Experimentally, Ba3V2O8 (R-3m) has an optical gap of 4.0 eV (rhombohedral, fundamental absorption boundary, optical absorption). HLE17 gives Ba3V2O8 (R-3m) (on the r2SCAN structure) a calculated least direct gap of 3.96 eV. HSE predicts that CuBiOSe (P4/nmm) (at the r2SCAN geometry) has a calculated least direct gap of 1.24 eV. PBE0 gives Na2Be4B4O11 (P1) (at the r2SCAN geometry) a calculated least direct gap of 7.61 eV. As measured, InYBa2Se5 (Cmc21) has a band gap of 2.31 eV (powder, diffuse reflectance). DD-RSH-CAM with spin-orbit coupling gives InYBa2Se5 (Cmc21) (lattice parameters and atomic positions from r2SCAN+rVV10) a calculated least direct gap of 2.38 eV. When Al2O3 (R-3c) is measured, the band gap is 8.86 eV (sapphire, perpendicular orientation). GGA-PBEsol predicts that α-Al2O3 (R-3c) has a calculated least direct gap of 6.03 eV. CAM-B3LYP gives Pb2O3 (P21/c) (at the r2SCAN geometry) a calculated least direct gap of 4.85 eV. Measurements on BeO (P63mc) find a band gap of 10.6 eV. DD-r2SCANH predicts that wurtzite BeO (at the r2SCAN geometry) has a calculated least direct gap of 11.73 eV. As measured, AgAlSe2 (I-42d) has a band gap of 2.7 eV (powder, diffuse reflectance). r2SCANh gives chalcopyrite AgAlSe2 (I-42d) (on the r2SCAN structure) a calculated least direct gap of 2.38 eV. QSGW gives B1 LiH (at the r2SCAN geometry) a calculated least direct gap of 6.39 eV. rev-vdW-DF2 gives Sc3CrO6 (R-3) a calculated least direct gap of 1.84 eV. As measured, SrNa2GeS4 (R3c) has a band gap of 3.8 eV (powder, optical absorption edge). HLE17 predicts that SrNa2GeS4 (R3c) (at the r2SCAN geometry) has a calculated least direct gap of 3.23 eV. r2SCAN0 predicts that CoCO3 (R-3c) has a calculated least direct gap of 6.29 eV. Experimentally, ZnHoCsTe3 (Cmcm) has a band gap of 2.12 eV (approximate value). DD-r2SCANH predicts that ZnHoCsTe3 (Cmcm) (lattice parameters and atomic positions from r2SCAN+rVV10) (remark: 4f levels left out) has a calculated least direct gap of 2.55 eV. When In2CdTe4 (I-4) is measured, the smallest direct gap is 1.25 eV. r2SCAN0 predicts that defect chalcopyrite In2CdTe4 has a calculated least direct gap of 2.61 eV. As measured, Tl6SeI4 (P4/mnc) has a band gap of 1.86 eV. LC-ωPBE gives Tl6SeI4 (P4/mnc) (on the r2SCAN+rVV10 structure) a calculated least direct gap of 5.77 eV. LAK predicts that AuRbCl4 (C2/c) (lattice parameters and atomic positions from r2SCAN+rVV10) has a calculated least direct gap of 2.25 eV. RPBE gives 3R-ZrCl2 (remark: it relaxed far from the starting structure) a calculated least direct gap of 1.51 eV. As measured, SbI3 (R-3) has a band gap of 2.3 eV. HSE gives rhombohedral SbI3 (lattice parameters and atomic positions from r2SCAN+rVV10) a calculated least direct gap of 2.61 eV. Measurements on GeS (Pnma) find a smallest direct gap of 1.7 eV (single crystal, 20 K, photoreflectance). CAM-B3LYP gives orthorhombic GeS (lattice parameters and atomic positions from r2SCAN+rVV10) a calculated least direct gap of 4.30 eV. PBE+U predicts that cubic double perovskite WMgBa2O6 has a calculated least direct gap of 3.14 eV. Experimentally, Nb3Br8 (R-3m) has an optical gap of 0.37 eV (layer-dimerized low-temperature phase, single crystal, FTIR transmission spectroscopy). MS2 predicts that Nb3Br8 (R-3m) has a calculated least direct gap of 0.63 eV. LAK gives CsBiGeS4 (P21/c) (on the r2SCAN+rVV10 structure) a calculated least direct gap of 2.53 eV. Experimentally, In2Li2SiS6 (Cc) has a band gap of 3.61 eV. an optimally tuned hybrid with spin-orbit coupling predicts that In2Li2SiS6 (Cc) (at the r2SCAN geometry) has a calculated least direct gap of 4.02 eV. Experiment gives BaV2O8Se (Pnma) a band gap of 2.13 eV (powder, UV-vis diffuse reflectance). HSE predicts that BaV2O8Se (Pnma) (at the r2SCAN geometry) has a calculated least direct gap of 3.32 eV. LAK predicts that β-GeS2 (P21/c) (lattice parameters and atomic positions from r2SCAN+rVV10) has a calculated least direct gap of 3.06 eV. PBE0 predicts that marcasite FeTe2 (Pnnm) (on the r2SCAN structure) has a calculated least direct gap of 2.13 eV. Experimentally, Tl3PS4 (Pnma) has a band gap of 2.0 eV (from S K emission and absorption edges, error 0.2 eV, X-ray emission and absorption). G0W0@PBE gives Tl3PS4 (Pnma) (lattice parameters and atomic positions from r2SCAN+rVV10) a calculated least direct gap of 2.92 eV. Experimentally, Bi2S3 (Pnma) has a smallest direct gap of 1.7 eV (electrodeposited film). HSE06 with spin-orbit coupling gives bismuthinite (Bi2S3) (Pnma) (lattice parameters and atomic positions from r2SCAN+rVV10) a calculated least direct gap of 1.48 eV. PBE0 predicts that Lu7CsSe11 (Cmce) has a calculated least direct gap of 3.16 eV. In experiments on GaCd2AgS4 (Pmn21), the band gap is 2.15 eV (300 K). PBE0 predicts that wurtz-stannite GaCd2AgS4 has a calculated least direct gap of 2.88 eV. In the lab, AuTeI (P21/c) shows an optical gap of 0.9 eV (approximate value, spectral reflectance). r2SCANh gives AuTeI (P21/c) (lattice parameters and atomic positions from r2SCAN+rVV10) a calculated least direct gap of 1.53 eV. Experimentally, TlBr (Pm-3m) has a smallest direct gap of 3.05 eV (optical). G0W0@HSE06 predicts that B2 TlBr (lattice parameters and atomic positions from r2SCAN+rVV10) has a calculated least direct gap of 3.39 eV.